Calculated properties

formula & space group & case & method & remark & result & measured \\
\hline
C3 Si2 & Cm & neutral Si vacancy (site 4 of 4), 50-atom cell & GGA-PBEsol & - & net μ_spin per cell 0.000 μ_B; largest on-site spin moment 0.153 μ_B & - \\
ordered LaZn2Sn0.5Ge1.5 & P-4m2 & neutral Zn vacancy (site 3 of 3), 30-atom cell, from the pure elements & r²SCAN & - & formation energy E_f -0.5 eV & - \\
Ir1 Sb1 Te1 & P2_13 & (0 0 1) facet, 12.8 Å film & GGA-PBEsol & - & VBM depth below vacuum 4.9 eV & - \\
Ag1 Al1 Cu1 & I4mm & - & MACE-MPA-0 (machine-learned potential) & without LO-TO splitting & highest Γ-point phonon frequency 230 cm-1 & - \\
Hf1 Ir1 Rh1 Sc1 & F-43m & neutral Ir on the Hf site, 32-atom cell, from the pure elements & r²SCAN+SOC & doubtful: it includes the strain energy of another functional's geometry & formation energy E_f 2.0 eV & - \\
ordered In0.75Al0.25P0.75Sb0.25 & Pm & neutral Al on the In site (next to 4 P), 32-atom cell, from the pure elements & r²SCAN & - & formation energy E_f -0.3 eV & - \\
WMoS2Se2 & P-6m2 & neutral Mo-on-W antisite (next to 6 S), 36-atom cell, from the pure elements & r²SCAN+D3(BJ)-ATM & - & formation energy E_f -0.2 eV & - \\
Ga1 In1 Sr1 Zn2 & I4mm & (1 0 0) facet, 6.6 Å film & DFT-LDA & - & work function φ 3.3 eV & - \\
CsCl-type PdIn & - & Lu replacing In, 1 in 16 & HSE & - & DOS within ~0.4 eV of E_F 0.281 states/eV per atom & - \\
ordered Ga0.5Al0.5Se0.5S0.5 & P3m1 & free-standing 2D crystal, 4 layers & HSE06+D3 & - & cleaving energy 0.2 J m⁻² & - \\
Al1 Fe2 Ta1 & P4/mmm & - & r²SCAN & - & cell length a 4.116 Å; lattice constant c 2.994 Å & - \\
modified spinel Mg2SiO4 & - & Nb replacing Si, 1 in 4 & r²SCAN & - & net μ_spin per cell 0.999 μ_B & - \\
Ba2NiP & R3m & (11-20) surface, 4.1 Å film & PBEsol+DMFT & - & maximum long-time d-shell magnetic moment in the paramagnetic phase 0.048 μ_B; maximum instantaneous local moment of a d shell 0.867 μ_B; quasiparticle mass renormalisation 1.031 & - \\
Au1 Co3 Sb12 & R-3 & neutral Co vacancy, 32-atom cell & GGA-PBEsol & - & DOS within ~0.4 eV of E_F 0.398 states/eV per atom & - \\
Ba1 Fe1 P1 & P4/nmm & - & TM & - & calculated band gap E_g 0.0 eV & - \\
La2Al2Ge & Cmcm & (100) surface, 6.1 Å film & GGA-PBEsol & doubtful: the cells may differ in a second way, such as a distortion that only some of them made, so their differences needn't come from the stated change & work function φ 3.3 eV & - \\
BaAgSeF & P4/nmm & (100) surface, 8.6 Å film & optPBE-vdW & - & conduction band minimum below the vacuum level 2.9 eV & - \\
Cs2RbInI4 & P2/m & neutral Rb-on-Cs antisite (site 2 of 2), 32-atom cell & HSE & - & calculated largest energy gap near the Fermi level 3.663 eV; calculated gap between the highest occupied and lowest unoccupied levels 3.663 eV & - \\
Li2TeS3 & P21/c & (001) surface, 3.8 Å film & sX-LDA & - & calculated band gap E_g 2.4 eV & bulk Li2TeS3 (P21/c): band gap 1.95 eV (powder, diffuse reflectance) \\
ordered Cd0.5Hg0.5S0.5Se0.5 & Cm & Br replacing S (site 1 of 4), 1 in 8 & HSE & - & calculated largest energy gap near the Fermi level 0.622 eV; calculated gap between the highest occupied and lowest unoccupied levels 0.000 eV & - \\
B6 Y1 & Pm-3m & vanadium replacing Y, 1 in 8 & HSE & - & DOS within ~0.4 eV of E_F 0.095 states/eV per atom; near-E_F spin polarization -8.89 %; net μ_spin per cell 3.435 μ_B; largest on-site spin moment 2.736 μ_B & - \\
Nb1 Ti2 Zn3 & P4/mmm & - & PET-MAD-S 1.6 (machine-learned potential) & without LO-TO splitting & highest Γ-point phonon frequency 250 cm-1 & - \\
In3 Pt1 Sn2 Sr3 & P-62m & - & TPSS & doubtful: it includes the strain energy of another functional's geometry & ΔE_f -0.6 eV/atom & - \\
Nb4W3Mo4 & - & (110) film, about 9 Å thick (on the ordered crystal's own axes) & GGA-PBEsol & - & DOS within ~0.2 eV of E_F 0.783 states/eV per atom & - \\
Al1 Ni5 & P-62m & (10-10) facet, 3.7 Å film & EAM (force field) & - & surface energy γ 2.2 J m⁻² & - \\
SnSi3Ge4 & Pm & C substituting for Ge (site 6 of 8), 1 in 16 & r²SCAN & - & cell length a 6.925 Å; lattice parameter b 3.958 Å; lattice constant c 13.13 Å; average nearest-neighbor distance at the 4-coordinate dopant site 2.127 Å; change in cell volume per atom -3.839 % & - \\
Ag1 Rh4 Sb3 Sr2 & P-4m2 & Au replacing Rh (site 1 of 3), 1 in 16 & PET-MAD-S 1.6 (machine-learned potential) & - & substitution energy 0.7 eV & - \\
ordered Ba0.5Ca0.5MgPH & Imma & - & HSE & - & ΔE_mix vs. P4/nmm BaMgPH and P4/nmm CaMgPH 11.90 meV/atom & - \\
O2 Pr2 S1 & P-3m1 & - & PBEsol+U+SOC & - & largest on-site spin moment 1.849 μ_B; maximum magnitude of the site-projected orbital moment 2.127 μ_B & - \\
Hf1 Ni2 Te3 & C2/m & (0 0 1) facet, 14.2 Å film & MACE-MPA-0 (machine-learned potential) & - & surface energy γ 0.4 J m⁻² & - \\
Cu1 Gd1 O2 & R-3m & - & r²SCAN & - & lowest ω_opt(Γ) (< 0 if imaginary) 113.0 cm-1 & - \\
ordered CuGa0.5Al0.5O2 & P-3m1 & Sn replacing Ga, 1 in 4 & GGA-PBEsol & - & substitution energy 2.9 eV & - \\